[PBEsol] ordered Si0.125Ge0.875 [P-4m2]: volume = 22.6 Å³/atom
[PET-MAD-S 1.6 (machine-learned potential)] MgS2TeZn2 [Imm2]: volume = 23.5 Å³/atom
[vdW-DF3-opt1] CdHg3Se3Te [R3m]: volume = 30.6 Å³/atom
[PBEsol] La2O [Cmc2_1]: volume = 24.6 Å³/atom
[PBEsol] GeLu2MgO6 [R3], +2.4% biaxial strain in the (0001) plane: volume = 11.4 Å³/atom
[r²SCAN+SOC] LaNbO4 [I41/a], -1.5% uniaxial strain along [001]: volume = 14.0 Å³/atom; vs experiment: unstrained LaNbO4 (C2/c): volume 13.95 Å³/atom (diffraction)
[LDA] In2S3 (indium sulfide) [R-3c], at 4 GPa: volume = 20.6 Å³/atom; vs experiment: In2S3 (R-3c) at ambient pressure: volume 21.83 Å³/atom (diffraction)
[PBEsol] BrCaNSr [R-3m]: volume = 21.7 Å³/atom
[PBEsol+D3] Cs2MgPbSe4 [I-42m]: volume = 31.4 Å³/atom
[PBEsol] IrPt [Pmma]: volume = 14.6 Å³/atom
[PBEsol] AgBa2CCo [P4/mmm]: volume = 23.9 Å³/atom
[r²SCAN+D3(BJ)] WMoS4 [P-6m2]: volume = 17.9 Å³/atom
[r²SCAN] Al2Hg [Fm-3m]: volume = 20.3 Å³/atom
[r²SCAN] ordered Cu2Al0.5Ga0.5S3 [Cm]: volume = 18.1 Å³/atom
[HSE06] ordered In0.25Al0.75P0.75Sb0.25 [P3m1]: volume = 23.8 Å³/atom
[HISS] Ag5CuLa4Pt2 [Fmm2]: volume = 24.2 Å³/atom